AuV2Ti (space group F-43m) by PBEsol => resistivity ρ at 300 K 45.5 micro-ohm cm
PbHgS2 (space group Pmc21) by LDA (remark: doubtful) => orientationally averaged effective hole mass (harmonic average) 0.708 m_e
Al2GaB2N5 (space group Imm2) by r2SCAN => mean atomic volume 8.6 Å3/atom
AuAg4Sn (space group C2/m) by WC (remark: doubtful: it includes the strain energy of another functional's geometry) => enthalpy of formation -0.03 eV per atom
anatase TiO2 (space group I41/amd), +1.6% biaxial strain in the (001) plane by PBEsol => lattice strain Δd/d_0 of the (001) planes -2.264 %
TiHfSb (space group P4/nmm) by PET-MAD-S 1.6 (machine-learned potential) => enthalpy of formation -0.58 eV per atom
Al2GaNiAg2Ti3 (space group Amm2) by PBEsol => enthalpy of formation -0.31 eV per atom
HfLi2Na2O4 (space group C2/m) by MACE-MPA-0 (machine-learned potential) => lowest optical-branch frequency at the BZ center (negative for an imaginary mode) 122.2 1/cm
AuMn3N (space group Pm-3m) by HSE06 (remark: not the ground state) => DOS within ~0.2 eV of E_F 0.152 states/eV per atom, spin polarization near E_F -19.91 %, highest spin magnetic moment among all atomic sites 3.719 Bohr magnetons
ZnHg3MgTe5 (space group R3m), +2.4% uniaxial strain along [11-20] by PBEsol => mean atomic volume 33.2 Å3/atom
PtAg (space group P4/nmm) by HSE06 => DOS within ~0.2 eV of E_F 0.432 states/eV per atom, average Fermi velocity 7.874 10⁵ m/s
Zn2CdMgSe2S2 (space group C2), -1.5% biaxial strain in the (001) plane by r2SCAN => mean atomic volume 23.0 Å3/atom
Pb3Sb2S4Te2 (space group R-3m) by HSE06 (remark: doubtful: it includes the strain energy of another functional's geometry) => enthalpy of formation -0.38 eV per atom
Pd2Ta (space group Cmcm), +1.6% biaxial strain in the (001) plane by r2SCAN-L => mean atomic volume 16.4 Å3/atom; vs experimental value: unstrained Pd2Ta (Immm): volume = 15.36 Å³/atom (diffraction)
AlMoB4 (space group Immm) by PET-OMat-S (machine-learned potential) => polycrystalline shear modulus in the Voigt-Reuss-Hill approximation 162.5 GPa, aggregate Young's modulus Y (VRH) 397.2 GPa, Voigt-Reuss-Hill Poisson ratio ν_VRH 0.222, longitudinal wave velocity of the polycrystalline aggregate 9.241 km s⁻¹, isotropic aggregate V_S 5.522 km s⁻¹, Debye temperature from elastic wave velocities 887.0 K
Ga4PBiSb2 (space group Pmm2) by HSE06 => enthalpy of formation -0.22 eV per atom